Computed values

Formula	Symmetry	System	Method	Result	experimental value
FeGaI6	Cm	at 1 GPa	rev-vdW-DF2	mean atomic volume 37.6 A^3/atom	-
ordered Cd$_{0.5}$Zn$_{0.5}$S$_{0.5}$Se$_{0.5}$	R3m	sheared by +1.12% between the [1$\bar{1}$00] and [0001] axes	r2SCAN meta-GGA	theoretical E$_{g}$^dir 1.263 eV	Cd0.5Zn0.5S0.5Se0.5 (wurtzite, P63mc): band gap 2.43 eV (film, 300 K, optical transmission)
WCo$_{2}$	Fd$\bar{3}$m	-	PBEsol+SOC	DOS within ~0.2 eV of E$_{F}$ 1.736 states/eV per atom; highest spin moment of any atom 0.410 μ_B; maximum magnitude of the site-projected orbital moment 0.038 μ_B	-
VCo2Ga	Fm-3m	-	DFT (PBEsol)	net magnetic moment μ 0.50 μ_B/atom	saturation moment per atom 0.48 μB